Simulation summary

PET-MAD-S 1.6 (machine-learned potential) gives Sn2P in I41/amd a volume of 23.5 Å³/atom.

PBE gives tetragonal TaLuO$_4$ in I$\bar{4}$m2 (on the lattice of ScTaO4) a calculated smallest direct gap of 3.097 eV.

Measurements on FeP (Pnma) find a = 5.197, b = 3.099, c = 5.794 Å (orthorhombic MnP-type, 300 K, Pnma setting, diffraction, on the paper's own axes) and a density of 6.07 g/cm³ (MnP type, 298 K). PBEsol predicts that MnP-type FeP has a lattice constant a of 5.099 Å, a lattice constant b of 3.005 Å, a lattice constant c of 5.709 Å, a density of 6.593 g/cm³, a mean distance to the nearest neighbour of 2.204 Å and a shortest distance from P to its first shell of neighbours of 2.204 Å.

PBE+SOC predicts that tetragonal LaMg$_7$ in P4/mmm (-1% biaxial strain in the (001) plane) has a density of states at the Fermi level of 0.534 states/eV per atom.

MACE-MPA-0 (machine-learned potential) predicts that orthorhombic MnOTe in Imm2 (-2% biaxial strain in the (001) plane) has a volume of 23.8 Å³/atom.

r2SCAN+rVV10 gives trigonal Sn$_2$S$_3$Te in P3m1 (on the lattice of Mo2S3Te) a calculated band gap of 0.00 eV.

PBE predicts that NaCuSe in P4/nmm (remark: doubtful: the gap is so narrow that the bands may be crossed or inverted) has a calculated band gap of 0.02 eV.

GFN1-xTB (tight binding) gives Ru (-2.4% biaxial strain in the (11-20) plane) (remark: without LO-TO splitting) a top optical phonon of 256 cm-1.

PET-OMAD-S (machine-learned potential) gives monoclinic MoNb$_3$Si$_8$ in P2/m a bulk modulus of 167 GPa.

PET-MAD-S 1.6 (machine-learned potential) predicts that orthorhombic NbHf$_2$TaGe$_4$ in Pmmm (+1.2% biaxial strain in the (001) plane) has a volume of 17.8 Å³/atom.

PBE predicts that orthorhombic Ga$_2$TeS in Ima2 (-0.75% biaxial strain in the (001) plane) has a lattice constant a of 6.296 Å, a lattice constant b of 7.539 Å, a lattice constant c of 8.896 Å, a density of 4.705 g/cm³, a mean distance to the nearest neighbour of 2.605 Å and a shortest distance from S to its first shell of neighbours of 2.334 Å.

PBEsol predicts that orthorhombic Ge$_2$Si in Imma (+0.75% shear strain between [001] and [100]) has a mean electron mass of 0.19 m_e.

HSE06@PBE gives trigonal Mo$_3$WSeTe$_7$ in P3m1 (+3% uniaxial strain along [11-20]) a calculated band gap of 0.81 eV.

r2SCAN predicts that monoclinic NbCrCa$_2$O$_6$ in P2$_1$/m has a largest spin moment on one atom of 2.800 μB.

RPBE+D3 gives monoclinic CdSbTe$_3$ in C2/m (remark: doubtful) a density of states within about 0.2 eV of the Fermi level of 0.162 states/eV per atom.

As measured, unstrained S (α-S8, Fddd) has a density of 2.069 g/cm³. PBE gives S in Pm-3m (+0.5% uniaxial strain along [111]) (remark: doubtful: the k-mesh, or the interpolation on it, may be too coarse) a lattice constant a of 2.577 Å, a density of 3.112 g/cm³, a mean distance to the nearest neighbour of 2.577 Å, a shortest distance from S to its first shell of neighbours of 2.577 Å, a longest distance from S to its first shell of neighbours of 2.577 Å and a mean transverse strain of -0.274 %.

PET-OMAD-S (machine-learned potential) predicts that rhombohedral MoZrN$_2$ in R$\bar{3}$m has an elastic constant C44 of 201.6 GPa, a Poisson's ratio (Hill average) of 0.365, a longitudinal speed of sound in a polycrystal of 6.865 km/s, a transverse speed of sound in a polycrystal of 3.162 km/s and an elastic Debye temperature of 481.2 K.

PBE gives cubic Sn$_3$Ga in Fm$\bar{3}$m a volume of 26.2 Å³/atom.

PET-OMAD-S (machine-learned potential) predicts that MgCdTe2 in P-4m2 has an energy relative to the R3m structure of 1.09 meV/atom.

LDA predicts that hexagonal AlW$_3$C$_2$ in P6$_3$/mmc (remark: doubtful: it includes the strain energy of another functional's geometry) has an energy of formation of 0.08 eV/atom.

LDA predicts that tetragonal CuSr$_2$O$_4$ in I4/mmm (-1.5% uniaxial strain along [001]) has a volume of 12.3 Å³/atom.

PET-OMat-S (machine-learned potential) gives Mn$_2$Sc Laves phase an energy of formation of -0.18 eV/atom.

HSEsol gives trigonal Mg$_4$GeSiO$_8$ in P3m1 a calculated smallest direct gap of 5.820 eV.

HSE06@PBE gives tetragonal Al$_2$LuLaO$_6$ in P4/mmm (at 5 GPa) a calculated smallest direct gap of 5.487 eV.